[GW (G0W0@PBE)] MgZnSe₂ (#156): calculated band gap = 2.88 eV
[GW (G0W0@PBE)] Mo₄Se₇Te (#6), (001) plane strained biaxially by +4.5%: calculated band gap = 0.66 eV
[DFT-PBEsol] Mg₂Cd₄S₅Se (#156): calculated band gap = 1.31 eV
[PBEsol+SOC] rock-salt PbSe (#225) (remark: doubtful: the gap is so narrow that the bands may be crossed or inverted): calculated band gap = 0.05 eV; vs experiment: band gap 0.26 eV (295 K, optical absorption edge)
[DFT-r2SCAN] Ba₂AsTaO₆ (#123), in the unit cell of Ba₂SbTaO₆: calculated band gap = 0.00 eV
[HSEsol] Ga₄Se₃S (#156), (0001) plane strained biaxially by +1%: calculated band gap = 1.43 eV
[PBE0] CoSbS (P213), -1.5% uniaxial strain along [001], other dimensions held (remark: doubtful: the step to a band edge, which was taken from another method's bands, may not hold here): calculated band gap = 2.18 eV; vs experiment: unstrained CoSbS (Pbca): band gap 0.69 eV (thermal gap from high-temperature resistivity, Arrhenius fit of resistivity)
[DFT-r2SCAN] CoTe (P63/mmc), on the lattice of CrTe: calculated band gap = 0.00 eV
[r2SCAN+rVV10] PbGe₃Se₄ (#6), +3% biaxial strain in (001), no Poisson relaxation: calculated band gap = 1.15 eV
[AM05] CdZn₃S₂Se₂ (#156), -1.2% [11̄00] uniaxial strain: calculated band gap = 0.66 eV
[HSE06@PBE] HfS3 (P21/m), -1% uniaxial strain along [001]: calculated band gap = 2.01 eV; vs experiment: unstrained HfS3 (ZrSe3 type, P21/m): optical gap 2.8 eV (optical absorption)
[HSE06@PBE] YAl₅N₆ (#156), (112̄0) plane strained biaxially by +1.5%: calculated band gap = 3.65 eV